- ordered In0.5Ga0.5N (P-4m2): SCAN+rVV10 average volume per atom 13.3 A^3/atom
- Al3Mo3NbTa2Ti3 (Cmm2): r²SCAN average volume per atom 16.4 A^3/atom
- L12 Cu3Fe: WC (remark: not the ground state) average volume per atom 11.5 A^3/atom
- ordered Cd0.75Zn0.25S (R3m): MACE-MPA-0 (machine-learned potential) average volume per atom 24.7 A^3/atom
- F6NaRhTl2 (Fm-3m): GGA-PBEsol average volume per atom 15.1 A^3/atom; vs experimental value: volume = 15.49 Å³/atom (diffraction)
- SrSiO3 (Pm-3m), +3% uniaxial strain along [110]: TM average volume per atom 10.1 A^3/atom; vs experimental value: unstrained SrSiO3 (C2/c): volume = 14.92 Å³/atom (293 K, diffraction)
- InP (P-6m2): r²SCAN average volume per atom 21.6 A^3/atom; vs experimental value: InP (F-43m): volume = 25.41 Å³/atom (diffraction)
- InMgSc2 (Fm-3m): TPSS average volume per atom 22.1 A^3/atom